Computed values

| compound | space group | functional | result | measured |
|---|---|---|---|---|
| molybdenum tribromide | Pmmn | PBE0 | cell volume per atom 37 Å³ per atom | volume = 28.70 Å³/atom (298 K, diffraction) |
| trinickel silicide | Pm$\bar{3}$m | r²SCAN+D4 | isotropic modulus of rigidity 121 GPa; effective isotropic Young modulus Y 312 GPa; Poisson's ratio (polycrystalline average) 0.290; elastic modulus C$_{11}$ 359 GPa; elastic modulus C$_{12}$ 193 GPa; elastic modulus C$_{13}$ 193 GPa | Young's modulus = 139.3 GPa |
| lithium molybdate | R$\bar{3}$ | PBE0 | cell volume per atom 14 Å³ per atom | volume = 13.49 Å³/atom (150 K, diffraction) |
| AlB2-type tantalum diboride | P6/mmm | r²SCAN+rVV10 | K$_0$ 321 GPa | bulk modulus = 336.3 GPa (AlB2-type hexagonal, powder, equation of state from high-pressure X-ray diffraction) |